Calculations on Hf$_{2}$CSn (P6$_{3}$/mmc) (using the Nb$_{2}$CSn cell parameters) with DFT-PBEsol yield a resistivity from phonons at 300 K (in the basal plane) of 9.814 μΩ cm, a resistivity from phonons at 300 K (along c) of 16.02 μΩ cm, an electron-phonon coupling constant λ of 0.356 and an electrons' mean free path at 300 K of 13.14 nm.
Calculations on GaAl$_{2}$SbAs$_{2}$ (I$\bar{4}$m2) with DFT-PBEsol yield a bulk modulus of 64 GPa.
Calculations on w-BN ((10$\bar{1}$0) plane strained biaxially by -3.6%, remaining dimensions unchanged) with DFT-PBE yield an energy relative to the unstrained cell of 56.18 meV/atom and a mean in-plane stress, positive in tension of -43.68 GPa.
With DFT-PBE, we obtain for α-alane (AlH$_{3}$) (at 1.5 GPa) a volume of 8.3 Å³ per atom. As measured, AlH3 (Pnnm) at ambient pressure has a volume of 9.52 Å³/atom (293 K, diffraction).